Simulation summary

When Al$_5$P$_3$Se$_3$ in Pmm2, orthorhombic is calculated with r²SCAN, the lowest zone-center optical phonon frequency (negative if imaginary) is 56.50 cm^-1, the Tr(κ$_L$)/3 at 300 K is 16.08 W m⁻¹ K⁻¹ and the Tr(κ$_L$)/3 at 300 K with zero isotopic mass variance is 17.10 W m⁻¹ K⁻¹.

We ran vdW-DF3-opt2 on HgPb$_2$I$_4$ in C2/m, monoclinic and found that its volume is 46.8 Å^3/atom.

When MgRhPtAu in Pmmm, orthorhombic is calculated with SCAN, the near-Fermi-level density of states (DOS, window half-width ≈ 0.2 eV) is 0.925 states/eV per atom and the mean Fermi speed is 3.980 10⁵ m/s.

When CuAu-I-type MnPd (uniaxially strained by -2.25% along [110], zero transverse strain) is calculated with HSE06, the magnetic moment per atom is 0.00 μB per atom.

We ran r2SCAN+SOC on MoSn$_2$ in I4/mcm, tetragonal and found that its computed band-gap energy is 0.00 eV.

When SnSe$_2$ in P2$_1$, monoclinic is calculated with r2SCAN+SOC, the computed band-gap energy is 1.29 eV. Experiment gives SnSe2 (trigonal, P-3m1) a band gap of 0.97 eV.

When NiCuZnAl in Cmm2 is calculated with HSE06, the volume is 12.5 Å^3/atom.

When Ca$_2$IrPtN$_2$ in Pmmm, orthorhombic is calculated with revTPSS, the computed band-gap energy is 0.00 eV.

We ran GGA-PBEsol on Ba3Se2Te in P-3m1 and found that its formation enthalpy is -1.95 eV per atom.

When Pd$_3$Zn in Pm-3m, cubic (biaxial ε$_∥$ = +0.75%, (001) plane) is calculated with GGA-PBEsol, the volume is 14.2 Å^3/atom.

When Cs$_3$Rb$_3$Zn$_2$HgTe$_3$ in Imm2, orthorhombic is calculated with DD-r2SCANH, the computed band-gap energy is 2.91 eV.

When BaAlSiF in P4/nmm, tetragonal is calculated with r²SCAN, the computed band-gap energy is 0.00 eV.

When AgAlC$_4$P$_2$N$_2$ in Cmm2, orthorhombic is calculated with GGA-PBEsol, the volume is 27.1 Å^3/atom.

When CsInCl$_2$ in R-3m, rhombohedral is calculated with mBEEF, the volume is 39.3 Å^3/atom.

We ran PET-OMat-S (machine-learned potential) on A-type Y$_2$O$_3$ in P-3m1, trigonal (under an applied pressure of 8 GPa) and found that its volume is 13.0 Å^3/atom. Experimentally, Y2O3 (Ia-3) at ambient pressure has a volume of 14.91 Å³/atom (diffraction).

When LaIr$_2$B$_2$N in I4/mmm, tetragonal is calculated with LDA, the lowest zone-center optical phonon frequency (negative if imaginary) is 107.1 cm^-1.

We ran GGA-PBEsol on Mg$_2$Ge$_2$PBiAs$_2$ in C2, monoclinic and found that its hole conductivity effective mass (directional harmonic mean) is 0.102 mₑ, its polycrystalline shear modulus in the Voigt-Reuss-Hill approximation is 21.12 GPa, its Young's modulus E in the Hill approximation is 55.67 GPa, its maximum phonon frequency at Γ (simulation cell) is 351.9 cm^-1, its enthalpy of mixing ΔH$_{mix}$ from the C2 end members Mg$_2$Ge$_2$PAs$_3$ and Mg$_2$Ge$_2$PBi$_3$ is 10.49 meV/atom and its Hill-averaged Poisson ratio is 0.318.

When CuSnAsTe in R3m, rhombohedral is calculated with HSE06, the formation enthalpy is -0.18 eV per atom.

When Ga$_4$AlBAs$_6$ in P3m1, trigonal is calculated with PET-MAD-S 1.6 (machine-learned potential), the K$_0$ is 71 GPa.

We ran HSE06 on Ta$_4$Ti$_3$ in P6/mmm, hexagonal and found that its lowest zone-center optical phonon frequency (negative if imaginary) is -75.57 cm^-1.

When ScIrGa$_2$ in Cmcm, orthorhombic (under an applied pressure of 6 GPa) is calculated with HSE06, the lowest zone-center optical phonon frequency (negative if imaginary) is 67.42 cm^-1.

When Zr5Ru3 in P4/mmm is calculated with r2SCAN-L, the near-Fermi-level density of states (DOS, window half-width ≈ 0.2 eV) is 0.697 states/eV per atom.

We ran optB86b-vdW on V5RuGa2 in P-4m2 and found that its formation enthalpy is -0.32 eV per atom.

We ran r²SCAN on Ba$_2$Mg$_3$Al in R-3m, rhombohedral and found that its lowest zone-center optical phonon frequency (negative if imaginary) is 82.36 cm^-1.